- monoclinic Ba4ZrSnO8 (space group C2/m): SevenNet-0 (machine-learned potential) atomic volume 17.3 Å³ per atom
- monoclinic CuSbI4 (space group P2/m): r²SCAN (remark: doubtful: it includes the strain energy of another functional's geometry) formation energy -0.37 eV atom⁻¹
- trigonal ordered Ge0.25Si0.75O2 (space group P321), P321 ordering, 50% unlike pairs: GGA-PBE relative energy vs. P3 ordering 0.031 meV per atom
- orthorhombic ordered ZnS0.2Se0.6Te0.2 (space group Imm2): r2SCAN+rVV10 calculated smallest direct gap 1.603 eV
- cubic Sr2HfSnO6 (space group Fm-3m), at 3 GPa: HSE06@PBE calculated bandgap energy 6.00 eV
- cubic AgAu3 (space group Pm-3m), in the unit cell of CuAu3: PET-OMat-S (machine-learned potential) (remark: without LO-TO splitting) maximum zone-center phonon frequency (no LO-TO splitting) 178 1/cm
- MgCdZn4O6 (space group Cm): r²SCAN formation energy -1.76 eV atom⁻¹
- delta-TaN (space group Fm-3m): TPSS atomic volume 10.8 Å³ per atom; vs experiment: TaN (P6/mmm): volume = 11.31 Å³/atom (diffraction)
- fcc Li: PW91 DOS near EF (about ±0.2 eV) 0.497 states/eV per atom, average electron speed at the Fermi level 7.975 10⁵ m/s
- orthorhombic ordered Mg0.25Cd0.5Zn0.25Se (space group Amm2), -3.6% strain along the [100] axis, no transverse cell relaxation: GGA-PBEsol (remark: doubtful) average ε∞ 6.908, static refractive index n(0) averaged over directions 2.628
- orthorhombic Sb2Te3 (space group Pnma): PBE+D3(BJ) calculated smallest direct gap 0.415 eV
- Bi2Se2Te, 2D form, under an in-plane biaxial strain of +1.5%: PBE+D3(BJ) ionization potential (IP) 5.96 eV